DFT results

fcc cobalt, +1.5% strain applied along the [111] axis by WC → total magnetic moment per atom 1.7 μB/atom; vs experiment: unstrained Co (close-packed cubic, Fm-3m): saturation moment per atom 1.7 μB
orthorhombic CdCoO₂ (Pbam) by PBE+U → total magnetic moment per atom 0.0 μB/atom
cubic MoNi₂Sn (Fm-3m), biaxial ε∥ = +0.5%, (001) plane by DFT-PBE → total magnetic moment per atom 0.3 μB/atom
tetragonal iron digermanide (P4/mmm) by DFT-PBEsol → total magnetic moment per atom 0.0 μB/atom
rhombohedral MnSnTe₃ (R3) by DFT-PBE → total magnetic moment per atom 0.6 μB/atom
Hf3Zr2NiSn3 (P63/mcm) by DFT-PBE → total magnetic moment per atom 0.0 μB/atom
monoclinic iron phosphorus trisulfide (C2/m), biaxial ε∥ = +2.4%, (001) plane by optB88-vdW (remark: not the ground state) → total magnetic moment per atom 0.0 μB/atom
trigonal MoVS₂Te₂ (P3m1), +1.5% strain along the [1-100] axis, no transverse cell relaxation by PBE+D3(BJ) → total magnetic moment per atom 0.1 μB/atom
tetragonal Bi₂FeAlO₆ (P4/mmm) by DFT-PBE → total magnetic moment per atom 0.2 μB/atom
tetragonal MoTiTe₄ (P4/mmm) by DFT-PBEsol → total magnetic moment per atom 0.4 μB/atom
RuNi6Al (P4/mmm), -0.8% uniaxial strain along [110] by DFT-PBE → total magnetic moment per atom 0.5 μB/atom
tetragonal Mn₃PtO (P-4m2), +0.8% strain applied along the [110] axis by DFT-r2SCAN → total magnetic moment per atom 0.0 μB/atom
Mn3PtTe4 (C2/m), spins alternating (010) planes by DFT (LDA) → total magnetic moment per atom 0.0 μB/atom
trigonal MgZn₄CoO₆ (P3m1) by DFT-PBE (remark: not the ground state) → total magnetic moment per atom 0.3 μB/atom
Co3Au3Al2 (Fmmm) by DFT-PBE → total magnetic moment per atom 0.3 μB/atom
Mg3YFeZn (Cmmm) by DFT-PBE → total magnetic moment per atom 0.3 μB/atom
orthorhombic Hf₂WVO₈ (Cmmm), biaxial ε∥ = -1%, (100) plane by DFT (LDA) → total magnetic moment per atom 0.2 μB/atom
Hf3VO8 (P-4m2) by DFT-r2SCAN → total magnetic moment per atom 0.1 μB/atom
Fe7Co (Im-3m) by WC → total magnetic moment per atom 2.3 μB/atom
Heusler Co2FeGe (Fm-3m) by DFT-r2SCAN → total magnetic moment per atom 1.5 μB/atom; vs experiment: saturation moment per atom 1.385 μB (full-Heusler)
cubic BaFeO₃ by DFT-r2SCAN → total magnetic moment per atom 0.8 μB/atom; vs experiment: saturation moment per atom 0.7 μB (cubic perovskite, powder, in a saturating field, magnetisation)
MnFeNi6 (P4/mmm) by DFT (LDA) → total magnetic moment per atom 1.2 μB/atom
cubic NaEuHfWO₆ (F-43m) by DFT-r2SCAN → total magnetic moment per atom 0.7 μB/atom
B2 NiMn (Pm-3m) by DFT-r2SCAN → total magnetic moment per atom 2.3 μB/atom